Calculated properties

Q: What does HSE06@PBE give for a sheet of SbNbC2 (+2.4% uniaxial strain in its plane, at right angles to a shortest lattice vector)?
A: The theoretical E_g (direct) is 2.271 eV.

Task: estimate the HSE result for Ba2 Hf1 O6 Pb1 (P4/mmm).
Answer: theoretical E_g (direct) 3.011 eV

Task: estimate the LDA result for O3 Sr1 Ti1 (P4/mbm).
Answer: theoretical E_g (direct) 1.838 eV
In the lab, O3 Sr1 Ti1 (cubic perovskite, Pm-3m) shows a smallest direct gap of 3.75 eV.

Q: What does SCAN give for CdI2-type HfS2?
A: The theoretical E_g (direct) is 2.109 eV.

Q: What does HSE06@PBE give for a 2D slab of ordered GaTe0.25Se0.625S0.125?
A: The theoretical E_g (direct) is 2.508 eV.

Q: What does HSE06@PBE give for Bi1 O4 Sb1 (Cmmm) (+2.4% uniaxial strain along [001], other dimensions held)?
A: The theoretical E_g (direct) is 3.092 eV.

Q: What does GGA-PBEsol give for Cs2Pb2Cl3I3 (P-4m2) (at 1.5 GPa)?
A: The theoretical E_g (direct) is 1.677 eV.

Task: estimate the PBEsol+D3(BJ) result for SnSiGe2O8 (P2/m) (+3.38% shear strain between [001] and [010]).
Answer: theoretical E_g (direct) 1.379 eV

Task: estimate the HSE result for ordered Hf0.25Ti0.75O2 (Immm).
Answer: theoretical E_g (direct) 3.542 eV

Q: What does GW (G0W0 from PBE) give for Cl2 Mg1 (Pnnm)?
A: The theoretical E_g (direct) is 7.607 eV.
Experimentally, Cl2 Mg1 (R-3m) has a band gap of 9.2 eV.

Task: estimate the optB88-vdW result for O6 Si2 Sn1 (C2).
Answer: theoretical E_g (direct) 3.540 eV

Task: estimate the GW (G0W0 from LDA) result for rhombohedral BaTiO3.
Answer: theoretical E_g (direct) 4.558 eV
Experiment gives BaTiO3 (tetragonal, P4mm) a smallest direct gap of 3.05 eV (single crystal, 298 K, from k^2 extrapolation, optical absorption edge).

Task: estimate the HSE03 result for ordered Ga0.75Al0.25As (Amm2) (at 2 GPa).
Answer: theoretical E_g (direct) 1.298 eV
Experiment gives Ga0.75Al0.25As (alloy, F-43m) a band gap of 1.81 eV (film, 300 K, direct, reflectivity).

Task: estimate the PBE0 result for ordered Zn0.8Hg0.2S (I-4m2).
Answer: theoretical E_g (direct) 2.916 eV

Q: What does HSE give for MgGeN2 (P3m1) (-0.8% uniaxial strain along [0001])?
A: The theoretical E_g (direct) is 1.208 eV.
When MgGeN2 (Pna21) is measured, the band gap is 4.28 eV (film, optical transmittance).

Q: What does PBE+D3(BJ) give for ZnPb3O4 (I4mm)?
A: The theoretical E_g (direct) is 1.869 eV.